First-principles data

tetragonal Hf$_2$VRu (space group P4/mmm) was studied in GGA-PBEsol, where its ΔE$_f$ equals -0.30 eV per atom. Within GGA-PBEsol, MgZnO2 (space group P3m1) is found to have a ΔE$_f$ of -2.10 eV per atom. monoclinic Hg$_4$SSe$_3$ (space group Pm) was studied in GGA-PBE (remark: doubtful: it includes the strain energy of another functional's geometry), where its ΔE$_f$ equals -0.21 eV per atom. Within PET-MAD-S 1.6 (machine-learned potential), rhombohedral PbHgSeTe (space group R3m) is found to have a ΔE$_f$ of -0.32 eV per atom. rhombohedral SiGe (space group R-3m) was studied in AM05, where its ΔE$_f$ equals 0.02 eV per atom. When CoPt (P4/mmm) is measured, the formation enthalpy is -25 kJ/mol (thermochemical compilation). hexagonal CoPt (space group P6$_3$/mmc) was studied in PET-OMat-S (machine-learned potential), where its ΔE$_f$ equals -0.04 eV per atom. trigonal Ge$_3$Si$_5$C$_4$ (space group P3m1) was studied in GGA-PBEsol, where its ΔE$_f$ equals 0.40 eV per atom. Within GGA-PBE, orthorhombic Y$_6$Co$_2$Sn (space group Immm) is found to have a ΔE$_f$ of -0.35 eV per atom. When Al3Ni2 (P-3m1) is measured, the formation enthalpy is -67.5 kcal/mol (298 K). Within GGA-PBE, tetragonal Al$_3$Ni$_2$ (space group P4/mmm) (remark: doubtful) is found to have a ΔE$_f$ of -0.51 eV per atom. BaSrTiZrO6 (space group F-43m) was studied in r²SCAN (remark: doubtful: it includes the strain energy of another functional's geometry), where its ΔE$_f$ equals -3.52 eV per atom. Within PBE+D3(BJ), orthorhombic ZnSnO$_2$ (space group Pmm2) is found to have a ΔE$_f$ of -1.15 eV per atom. Within GGA-PBE, hexagonal Zn$_2$Cl$_3$Br (space group P-6m2) is found to have a ΔE$_f$ of -0.87 eV per atom. Within GGA-PBEsol, monoclinic Y$_4$Sc$_2$InGaN$_8$ (space group Pm) (remark: doubtful: it includes the strain energy of another functional's geometry) is found to have a ΔE$_f$ of -1.40 eV per atom. Within GGA-PBE, tetragonal InSi$_2$TaO$_8$ (space group I-4m2) is found to have a ΔE$_f$ of -2.42 eV per atom. tetragonal CsRbF$_2$ (space group P4/mmm) was studied in GGA-PBE, where its ΔE$_f$ equals -2.63 eV per atom. Within PET-MAD-S 1.6 (machine-learned potential), PbCd2S3 (space group Cmmm) is found to have a ΔE$_f$ of -0.47 eV per atom. In the lab, Pt2Si (I4/mmm) shows a formation enthalpy of -213.4 kJ/mol. Pt2Si (space group Fm-3m) was studied in GGA-PBEsol, where its ΔE$_f$ equals -0.74 eV per atom. hexagonal LuFe$_6$Ge$_3$Si$_3$ (space group P-6m2) (FM state) was studied in GGA-PBEsol, where its ΔE$_f$ equals -0.48 eV per atom. Within LDA, Cu6InSn (space group P4/mmm) (remark: doubtful: it includes the strain energy of another functional's geometry) is found to have a ΔE$_f$ of 0.06 eV per atom. Within r²SCAN, tetragonal Mg$_2$ScPO$_2$ (space group I4/mmm) is found to have a ΔE$_f$ of -2.41 eV per atom. monoclinic TiMoRu$_3$Co$_3$ (space group Pm) was studied in r²SCAN, where its ΔE$_f$ equals -0.04 eV per atom. Within GGA-PBE, monoclinic HfZrSi$_2$O$_8$ (space group C2/m) is found to have a ΔE$_f$ of -2.87 eV per atom. orthorhombic NbAg (space group Cmmm) was studied in PET-OMAD-S (machine-learned potential), where its ΔE$_f$ equals 0.22 eV per atom. orthorhombic ThMoB$_4$ (space group Cmmm) was studied in SevenNet-0 (machine-learned potential), where its ΔE$_f$ equals -0.64 eV per atom.